crystal; symmetry; case; theory; remark; net spin moment [Bohr magnetons per atom]; lab value
Mn₃SnGe₂; P6/mmm; -; rSCAN; -; 1.10; -
ReSeTe; P3m1; at the lattice parameters of CrSeTe; rVV10+SOC; -; 0.31; -
LiFeF₆; P312; -; DD-PBE0; -; 0.38; -
NaAlVO4; I-4; -; HSE06; -; 0.14; -
Co4AlIn2Ge; Pmmm; -; PBEsol+SOC; -; 0.24; -
NbCoGa₂; P4/mmm; -; HISS; -; 0.29; -
HfRuFeAl; F4̄3m; -; LDA; -; 0.17; -
tetragonal SrRuO₃; I4/mcm; +1% strain applied along the [001] axis; HSE06; -; 0.40; unstrained SrRuO3 (orthorhombic distorted perovskite (GdFeO3 type), Pnma): saturation moment per atom = 0.28 μB (high-field magnetization)
MoCo3; Pm-3m; -; optB86b-vdW; -; 0.11; -
FeCo₂Ge; P4/mmm; -; PBEsol; -; 1.32; FeCo2Ge (full-Heusler, Fm-3m): saturation moment per atom = 1.425 μB
BaCuF₄; P4/mbm; -; PBEsol; -; 0.17; -
Heusler NbCo₂Al; -; under biaxial strain of +1.6% in the (001) plane; rSCAN; -; 0.50; unstrained NbCo2Al (L2_1, Fm-3m): saturation moment per atom = 0.338 μB
Co₂RuSi₂; I4/mmm; (001) in-plane biaxial strain of +2%, no out-of-plane cell relaxation; PBEsol; -; 0.18; -
MnLi₅; Cmmm; -; HSEsol; "not the ground state; doubtful: it relaxed to a cell whose proportions differ from the given one's by over 8%"; 0.80; -
Sc₂CuO₄; P4/ncc; -; HISS; not the ground state; 0.14; -
PtCoNi₂Si₂; P4mm; at the lattice parameters of PtPdNi₂Si₂; PBEsol; -; 0.02; -
HfVF6; Fm-3m; -; SCAN+rVV10; -; 0.38; -
BaFeAsO₆; P312; -; PBEsol; not the ground state; 0.33; -
MnWB4; Immm; -; vdW-DF-C09; -; 0.47; -
HfCrSi₂C₄; P3m1; -; vdW-DF-cx; -; 0.25; -
Mg₃Mn₂HgS₆; P3m1; -; r2SCAN+rVV10; not the ground state; 0.83; -
Sr₂MnSnO₆; I4/m; -; revM06; -; 0.30; -
Ti₃Mg₂; R3̄m; under biaxial strain of -2.4% in the (0001) plane; LDA (VWN); -; 0.29; -
Ag2Rh3Zn; P4/mmm; on the lattice of Ag2Cu3Zn; v2-sregTM; -; 0.19; -
Cr₃Co₄Ge₂; P3̄m1; -; LDA; -; 0.72; -
τ-MnAl; P4/mmm; +1% uniaxial strain along [100], other dimensions held; HSE06; -; 1.84; -
AgCr₂BiBr₈; I422; -; PBEsol+U; not the ground state; 0.67; -
ScReNi₄; F4̄3m; -; r²SCAN; -; 0.66; -
Sc₂MnAgC; P4/mmm; +1% strain applied along the [001] axis; r²SCAN; -; 0.00; -
rutile VO₂; P4₂/mnm; -; N12; -; 0.33; -
FeSi; P6/mmm; at the lattice parameters of FeGe; r2SCAN+SOC; -; 1.06; unstrained FeSi (phase not stated): saturation moment per atom = 0.1 μB (5 K, disordered alloy, per Fe atom, magnetisation measurements)
VCr₃S₆; R3̄; -; r2SCAN+rVV10; not the ground state; 1.10; V0.25Cr0.75S1.5 (alloy, R-3): saturation moment per atom = 0.092 μB (5 K, SQUID)